Computed values

1. Pb3CdSnTe5 (space group R3m), +1.6% biaxial strain in the (0001) plane: SCAN calculated electronic band gap 0.6 eV
2. barium indium gallium oxide Ba2InGaO5 (space group Cm, #8): HSE06 calculated electronic band gap 3.5 eV
3. BiSF (space group P63mc): DD-RSH-CAM calculated electronic band gap 2.6 eV
4. Mg-Zn-La-In compound MgZnLa2In2 (space group C2/m, #12): HSE06 calculated electronic band gap 0.0 eV
5. Pb2CoTeO6 (space group R-3, #148), +1.2% uniaxial strain along [0001]: HSE06 calculated electronic band gap 3.5 eV
6. ZrSi3C4 (space group Amm2, #38), on the lattice of TiSi3C4: HSE06 calculated electronic band gap 1.5 eV
7. Mn-Fe-Co-Ni compound MnFe2CoNi (space group Fmm2, #42), +1% uniaxial strain along [010]: r2SCAN calculated electronic band gap 0.0 eV
8. Fe5Pt4Pd (space group Pmmm), at 4 GPa: r2SCAN-L calculated electronic band gap 0.0 eV
9. BaTl2Se2O8 (space group R-3m, #166): HSE06 calculated electronic band gap 5.5 eV
10. C2H4Se2 (space group Pna21, #33): HSE06+D3(BJ) calculated electronic band gap 2.4 eV
11. zirconium niobium carbide Zr5NbC5 (space group C2/m, #12): optB88-vdW calculated electronic band gap 0.0 eV
12. La-Cu-Pb compound LaCuPb (space group P63mc, #186), -0.75% biaxial strain in the (10-10) plane: HSE06 calculated electronic band gap 0.0 eV
13. beryllium zinc mercury telluride BeZnHg3Te5 (space group Pm, #6), -2% biaxial strain in the (001) plane: PBE0 calculated electronic band gap 1.4 eV
14. Zr2Ag2In3Sn (space group Fmmm): rMS-RPBEl calculated electronic band gap 0.0 eV
15. hafnium titanium molybdenum nitride Hf2TiMoN2 (space group Amm2, #38): r2SCAN+SOC calculated electronic band gap 0.0 eV
16. strontium lanthanum tungsten oxide Sr2LaWO6 (space group C2/m, #12), +0.5% biaxial strain in the (001) plane: AM05 calculated electronic band gap 0.0 eV
17. InPbIO6 (space group P312, #149): B3LYP calculated electronic band gap 3.3 eV
18. vanadium pentoxide (space group P-1, #2): evGW0@r2SCAN calculated electronic band gap 3.9 eV; vs measured: V2O5 (Pmmn): band gap = 2.06 eV (powder, diffuse reflectance)
19. LiGaC4N4 (space group P-43m, #215): DD-RSH-CAM calculated electronic band gap 11.0 eV
20. RuCu2O2F4 (space group C2/m), on the lattice of RuAg2O2F4: HSE06 calculated electronic band gap 1.4 eV
21. magnesium mercury zinc sulfide Mg2HgZnS4 (space group R3m, #160), R3m order with 40% unlike pairs: r2SCAN calculated electronic band gap 1.5 eV
22. Cd4Pb3S6Se (space group R3m), on the lattice of Cd4Hg3S6Se: HSE06 calculated electronic band gap 1.4 eV
23. C3H3BrO2 (space group Cmc21, #36): DD-r2SCANH calculated electronic band gap 5.8 eV
24. HfSnS3Se (space group Cm, #8): r2SCAN+D3(BJ) calculated electronic band gap 0.1 eV